DFT results

Crystal & Space group & System & Functional & Remark & Result & experiment \\
\hline
MgZnAsCl & P3m1, No. 156 & - & PBE+D3(BJ) & - & a-axis length 4.144 Å; c 6.469 Å; theoretical density 3.453 g/cm^3; mean nearest-neighbor separation 2.465 Å; mean interlayer distance 6.469 Å & - \\
Sc5Si3 & P63/mcm & neutral Sc vacancy (8-fold site), 32-atom cell, Sc-rich & PET-OMat-S (machine-learned potential) & - & formation enthalpy 2.55 eV & - \\
NbWCN & Pmm2, No. 25 & - & revPBE & - & mean density of states in a window of roughly ±0.4 eV centred on EF 0.124 states/eV per atom & - \\
InGaPSb & R3m, No. 160 & (112̄0) facet, 6.4 Å thin film & LDA & - & VBM depth below vacuum 5.10 eV & - \\
Ti3Al & P63/mmc & neutral Al vacancy, 24-atom cell, Al-rich & PBEsol & - & formation enthalpy 3.91 eV & - \\
Al2CS & R3m & (11-20) surface, 13.8 Å film & LDA & doubtful: it includes the strain energy of another functional's geometry & surface energy σ 1.36 J/m2 & - \\
karrooite (MgTi2O5) & Cmcm & (001) surface, 5.1 Å film & PBE & - & VBM depth below vacuum 6.01 eV & - \\
tetragonal HfO₂ & - & (1 0 0) facet, 14.2 Å thin film & PBEsol & - & surface energy σ 1.26 J/m2 & - \\
orthorhombic TiNiSi & - & (1 0 0) facet, 12.2 Å thin film & PBEsol & - & surface energy σ 2.95 J/m2 & - \\
ZrSn₃S₄Se₄ & P3m1, No. 156 & - & HSE06 & - & calculated widest DOS gap near the Fermi level EF 0.837 eV; calculated ε(lowest unoccupied) − ε(highest occupied) 0.837 eV & - \\
w-BN & - & (101̄0) facet, 8.8 Å thin film & PBEsol & - & VBM depth below vacuum 6.24 eV & - \\
In₂AsSb & Cm, No. 8 & (0 1 0) facet, 8.5 Å thin film & PBEsol & - & mean density of states in a window of roughly ±0.2 eV centred on EF 0.434 states/eV per atom & - \\
BaSr₂HfTi₂O₉ & P3̄m1, No. 164 & - & PBE & - & calculated energy band gap 2.17 eV & - \\
Sc₃InAlN₅ & I4mm, No. 107 & (1 1 0) facet, 8.9 Å thin film & PBE & - & VBM depth below vacuum 3.87 eV & - \\
TiSiO4 & F-43m & neutral Ti vacancy, 24-atom cell, from the pure elements & SevenNet-l3i5 (machine-learned potential) & - & formation enthalpy 16.65 eV & - \\
ZrSnHf2Si4O16 & Immm & - & r2SCAN & - & electron band mass 0.79 m_0 & - \\
TiPI & P3m1, No. 156 & sheet, 1 ML & HSE06 & - & calculated direct band gap 1.672 eV & - \\
CsLaSi₄ & C222₁, No. 20 & (1 1 0) facet, 6.7 Å thin film & RPBE+D3+SOC & doubtful: it includes the strain energy of another functional's geometry & surface energy σ 0.18 J/m2 & - \\
TiO₂ & P6₂22, No. 180 & - & HSE06 & - & calculated widest DOS gap near the Fermi level EF 4.990 eV; calculated ε(lowest unoccupied) − ε(highest occupied) 4.990 eV & TiO2 (phase not stated): band gap = 3.22 eV \\
MgCdZnO3 & P3m1 & neutral Li interstitial, 24-atom cell, from the pure elements & BLYP & - & formation enthalpy 1.03 eV & - \\
Cs2S3 & Cc & P substituting for S (4-fold site), 1 in 18 & PBE+D3 & - & total spin moment per cell 1 μ_B; maximum local spin moment 0.200 μ_B & - \\
InGaSe2 & P-3m1 & - & PBEsol+D3(BJ) & - & electron band mass 0.07 m_0 & - \\
Ga₃Al₄As₇ & Cm, No. 8 & - & PBE & - & calculated widest DOS gap near the Fermi level EF 0.790 eV; calculated ε(lowest unoccupied) − ε(highest occupied) 0.790 eV & - \\
rhombohedral GeSe & - & neutral Ge antisite on the Se site (GeSe), 32-atom supercell, Ge-rich conditions & rev-vdW-DF2 & - & formation enthalpy 1.33 eV & - \\
Li₅Bi & R32, No. 155 & neutral Li vacancy (VLi) (next to 3 Bi and 9 Li), periodic cell with 24 atoms & PBE & - & mean density of states in a window of roughly ±0.4 eV centred on EF 0.376 states/eV per atom & - \\
Ga₂AsCl & Pmn2₁, No. 31 & (1 0 0) facet, 4.0 Å thin film & PET-OMAD-S (machine-learned potential) & - & surface energy σ 0.23 J/m2 & - \\
CoPd & R3̄m, No. 166 & - & PBEsol & - & net spin moment 1.11 μB per atom & CoPd (alloy, Fm-3m): saturation moment per atom = 1.165 μB (magnetic induction) \\
In4BrCl3 & Cm & - & PBE & - & directionally averaged hole effective mass (harmonic mean) 0.452 m_0; highest phonon frequency at q = 0 for the cell used in the calculation 122.1 cm-1; energy relative to the composition-weighted average of InBr and InCl in their Cmcm forms 4.103 meV per atom & - \\
Co₂CuAl & - & (001) film, slab thickness of about 8 Å, indexed in the ordered cell, Al atoms nearest the surface replaced with In & WC & - & WF 4.40 eV & - \\
Ta₂NbC₃ & I4/mmm, No. 139 & - & PET-OMAD-S (machine-learned potential) & - & mean atomic volume 11.0 Å^3/atom & - \\
GaAlAs₂ & Pmn2₁, No. 31 & (1 0 0) facet, 6.0 Å thin film & PBEsol & - & surface energy σ 0.80 J/m2 & - \\
L12 Pt3Fe & Pm-3m & Ru substituting for Fe, 25% Ru & PBEsol & not the ground state; doubtful & mean density of states in a window of roughly ±0.4 eV centred on EF 1.076 states/eV per atom; spin polarisation in the vicinity of the Fermi level -18.52 %; total spin moment per cell 10.22 μ_B; maximum local spin moment 3.252 μ_B & - \\